DFT results

Q: What does DFT-r2SCAN give for MnCo3 (P63/mmc)?
A: The net spin moment is 2.19 μB/atom.
In experiments on Co0.75Mn0.25 (alloy, Fm-3m), the saturation moment per atom is 0.5 μB (magnetisation).

Task: estimate the r2SCAN+rVV10 result for Mg7Sn2Sb2 (R-3m, rhombohedral).
Answer: net spin moment 0.00 μB/atom

Q: What does r2SCAN+rVV10 give for Hg3TaF6 (C2/m, monoclinic)?
A: The net spin moment is 0.00 μB/atom.

Q: What does r2SCAN+rVV10 give for ordered MgIn2Se1.5S2.5 (P3m1, trigonal)?
A: The net spin moment is 0.00 μB/atom.

Task: estimate the DFT-r2SCAN result for Tl2Sb2O(PO4)2 (Cm, monoclinic).
Answer: net spin moment 0.00 μB/atom

Q: What does rev-vdW-DF2 give for LuYSbS (R3m, rhombohedral)?
A: The net spin moment is 0.00 μB/atom.

Task: estimate the DFT-r2SCAN result for Ti3CN2 (C2/c, monoclinic).
Answer: net spin moment 0.00 μB/atom

Task: estimate the DFT-r2SCAN result for Ag2CdSiTeS3 (Cm, monoclinic).
Answer: net spin moment 0.00 μB/atom

Task: estimate the r2SCAN+rVV10 result for ZnGaAsS (R3m).
Answer: net spin moment 0.00 μB/atom

Q: What does HSE06+D3 give for Mg2TeI2 (R3m, rhombohedral)?
A: The net spin moment is 0.00 μB/atom.

Q: What does DFT-PBEsol give for ScZr2 (P6/mmm, hexagonal)?
A: The net spin moment is 0.00 μB/atom.

Task: estimate the DFT-r2SCAN result for LaNb3O6 (P6_322, hexagonal).
Answer: net spin moment 0.00 μB/atom

Q: What does r2SCAN+rVV10 give for HgSe2 (P3_121, trigonal)?
A: The net spin moment is 0.00 μB/atom.

Q: What does DFT-r2SCAN give for Nd3GeS2 (Immm, orthorhombic) (remark: 4f moments left out)?
A: The net spin moment is 0.00 μB/atom.

Q: What does DFT-r2SCAN give for CaTmS2 (Fd-3m, cubic) (remark: 4f moments left out)?
A: The net spin moment is 0.00 μB/atom.

Task: estimate the DFT-r2SCAN result for NbCo (Pm-3m).
Answer: net spin moment 0.93 μB/atom